Computed values

1. TiTcSi (P-62m): the RPA on formation and cohesion (on PBEsol's orbitals) cohesive energy by the RPA 6.00 eV per atom
2. TlIn3Te6 (Pm): DFT (r2SCAN) formation energy -0.3 eV/atom
3. ZrTiN2I2 (Pmm2): r2SCAN+rVV10 density 5.17 g/cm³, cohesive energy 5.40 eV/atom
4. Cu2ZrTe3 (C2/m): DFT (r2SCAN) theoretical band gap 0.1 eV
5. GdTe (Fm-3m): DFT (r2SCAN) bulk modulus 62 GPa
6. LiPt2 (Fm-3m): DFT (r2SCAN) formation energy -0.1 eV/atom
7. Mn2SeS (P-6m2): r2SCAN+rVV10 density 5.07 g/cm³, energy above competing phases 13 meV/atom, cohesive energy 4.18 eV/atom
8. Ni3Hg2S2 (I213): DFT (r2SCAN) formation energy -0.2 eV/atom
9. Mn4O3F4 (Fdd2): r2SCAN+U largest atomic moment 4.24 μB, magnetisation 0.00 T, lead of parallel spins over the best other order -5 meV per magnetic atom
10. U2TaC3 (P-3m1), element: C, temperature: 1600, vacancies: 2: PET-OMat, by classical dynamics (remark: an upper limit) log10 of C's tracer diffusion coefficient (or its upper limit) at 1600 K with 2% of its sites empty, in dynamics under a universal potential -8.16 cm²/s
11. LaIrAl2As (I4mm): DFT (PBE) formation energy -1.0 eV/atom
12. NaCrSe2 (Fd-3m): DFT (PBE) volume 21 Å³/atom; vs experimental value: NaCrSe2 (R-3m): volume 20.34 Å³/atom (4 K, diffraction)
13. Mn3CoNi2Sb3 (P3m1): DFT (r2SCAN) volume 17 Å³/atom
14. LiDyS2 (P-3m1): vdW-DF3-opt2 volume 20 Å³/atom
15. Tl2Au4Se3 (Pmmn), gap: HSE06, wavelength: 589, thickness: 500: PBE with spin-orbit coupling, by independent particles and with the shift to HSE06's gap, where absorption reaches 1 per μm photon energy at which absorption reaches 1 per μm with spin-orbit coupling 1.45 eV
16. RuAs2Te (P-1): DFT (r2SCAN) volume 21 Å³/atom
17. W2MnB2 (Immm): DFT (r2SCAN) density 14.03 g/cm³, energy above competing phases 51 meV/atom, cohesive energy 6.69 eV/atom, states at Fermi level 0.46 per eV per atom
18. Li2CrI4 (C2/m): r2SCAN+rVV10 volume 30 Å³/atom
19. CsThBrCl4 (P21/c): r2SCAN+rVV10 net magnetic moment 0.0 μB/atom
20. AuOBr (P21/c): hybrid DFT (HSE06) theoretical least direct gap 1.07 eV
21. CaGe3Br8 (R-3m): r2SCAN+rVV10 net magnetic moment 0.0 μB/atom
22. hexagonal rubidium trichloromanganate (P63/mmc): r2SCAN+rVV10 formation energy -2.0 eV/atom; vs experimental value: formation enthalpy -1.949 eV/atom (hexagonal, hexagonal BaTiO3 type, 298 K, solution calorimetry)
23. thallium monosulfide (TlS) (R-3m): DFT (r2SCAN) volume 25 Å³/atom; vs experimental value: TlS (I4/mcm): volume 25.76 Å³/atom (diffraction)
24. K2ZnMnF6 (Fm-3m): hybrid DFT (HSE06) theoretical least direct gap 4.57 eV